Simulation summary

* tetragonal GeLaPRu$_2$ (space group I4mm, tetragonal): PET-OMat-S (machine-learned potential) volume 18 Å³/atom
* FeB-type manganese monoboride, biaxially strained by -1% in the (100) plane: PET-OMat-S (machine-learned potential) volume 8 Å³/atom [expt.: unstrained MnB (Pnma): volume 8.59 Å³/atom (300 K, diffraction)]
* rhombohedral ruthenium gold bismuth oxide (RuAuBi$_2$O$_6$) (space group R3, rhombohedral): SevenNet-l3i5 (machine-learned potential) volume 15 Å³/atom
* monoclinic magnesium zinc oxide (Mg$_3$ZnO$_4$) (space group C2/m, monoclinic), biaxially strained by +1.6% in the (010) plane: DFT (r2SCAN) volume 10 Å³/atom
* tetragonal titanium rhodium bismuth arsenide (Ti$_2$Rh$_2$BiAs) (space group P$\bar{4}$m2, tetragonal): PET-OMAD-S (machine-learned potential) volume 18 Å³/atom
* cubic lithium yttrium rhodium antimonide (LiYRhSb) (space group F$\bar{4}$3m, cubic): optB88-vdW volume 19 Å³/atom
* cubic palladium silver boride (Pd$_6$Ag$_2$B) (space group Fm$\bar{3}$m, cubic): DFT (r2SCAN) volume 15 Å³/atom
* MgTaF6 (space group Fm-3m): DFT (r2SCAN) volume 15 Å³/atom
* trigonal Pt$_2$Se$_4$Te$_2$Ti (space group P$\bar{3}$m1, trigonal), uniaxial strain ε = +2% along [11$\bar{2}$0]: r²SCAN+D3(BJ) volume 23 Å³/atom
* rhombohedral magnesium zinc oxide (MgZnO$_2$) (space group R$\bar{3}$m, rhombohedral), uniaxial strain ε = +0.8% along [0001]: DFT (r2SCAN) volume 10 Å³/atom
* trigonal mercury zinc selenide (HgZnSe$_2$) (space group P3m1, trigonal): DFT (r2SCAN) volume 26 Å³/atom
* tetragonal calcium acetylide (CaC$_2$) (space group P4$_2$/mnm, tetragonal): r²SCAN+rVV10 volume 17 Å³/atom [expt.: CaC2 (P-1): volume 16.32 Å³/atom (diffraction)]